V₂Mo₂SeTe₇ (#156); r2SCAN+rVV10; net magnetization: 0.16 μB/atom
wolframite-type MgMoO₄; HSE06+BSE; binding energy of the first direct exciton: 0.913 eV; energy of the first bright exciton: 3.112 eV; optical absorption threshold at 10 per micron: 3.016 eV; reflectance (589 nm): 15.98 %; n(589 nm): 2.332; vs experimental value: MgMoO4 (C2/m): refractive index 1.82 (powder, at 589 nm, least principal value, grain immersion in white light)